Calculated properties

WC gives an In-for-Hg substitution (site 1 of 4) in Hg₄Se₃Te (No. 156) (1/16 substitution) a computed HOMO-LUMO gap of 0.000 eV.
PBE predicts that zinc-blende boron phosphide(110) (20.8 Å thick film) has a computed band gap of 0.3 eV. Experiment gives bulk BP (F-43m) a band gap of 2.0 eV (300 K).
HSE06@PBE gives the (001) surface of reidite (ZrSiO4) (I41/a) (10.6 Å film) an E_vac − E_CBM of 2.6 eV.
HSE03 predicts that a N-for-O substitution (site 4 of 4) in Mg₄Zn₃O₇ (No. 12) (1/21 substitution) has a computed largest E_g near the Fermi energy of 2.383 eV, a computed HOMO-LUMO gap of 1.090 eV, a total spin moment per cell of 1 μ_B and a maximum spin magnetic moment on a single atom of 0.461 μ_B.